First-principles data

NiCO₃ (No. 167), zinc incorporated on the nickel sublattice (ZnNi), 1 in 8; r²SCAN; M_tot per cell: 2 μB; largest local spin magnetic moment μ_spin: 1.687 μB
GeSiO4 (P21), (001) surface, 7.0 Å film; PBEsol; γ_surf: 1.58 J m-2
In6Al (C2/m), (100) surface, 11.7 Å film; PBE; mean nearest-neighbor separation: 3.132 Å; film thickness (nucleus to nucleus): 9.758 Å; shortest interatomic distance d_min: 3.011 Å
Cs2PdF6 (Fm-3m); PBEsol; volume: 19.9 Å³ per atom; vs measured: volume = 20.25 Å³/atom (diffraction)
HfO₂ (No. 137), (100) surface, 5.4 Å film; r²SCAN; calculated band gap: 3.01 eV; vs measured: bulk HfO2 (phase not stated): band gap = 5.68 eV
AlVSe₂Te₂ (No. 6), 2D sheet, 2 layers; PBE+D3(BJ); density of states within about 0.2 eV of the Fermi energy: 0.480 states/eV per atom; largest local spin magnetic moment μ_spin: 0.972 μB
α-Ga₂O₃ (No. 167), (0001) surface, 6.8 Å film; PBE; electron affinity: 4.23 eV; vs measured: Ga2O3 (C2/m): electron affinity = 4 eV (approximate)
In₅Sb₄Bi (No. 44), (100) surface, 4.7 Å film; AM05; electron affinity: 3.42 eV
PbS (No. 186), (11-20) surface, 6.2 Å film; revPBE; ionization potential (IP): 4.65 eV; vs measured: PbS (Fm-3m): ionisation energy = 5 eV (photoemission threshold)
HfTiGe₂Si₂ (No. 5), (100) surface, 6.5 Å film; PBEsol; electron work function: 4.19 eV
ScInGa₂O₆ (No. 146); PBEsol; electron effective mass: 0.29 m_e
KH (Fm-3m), (110) surface, 15.9 Å film; vdW-DF-C09; calculated minimum direct band gap: 2.945 eV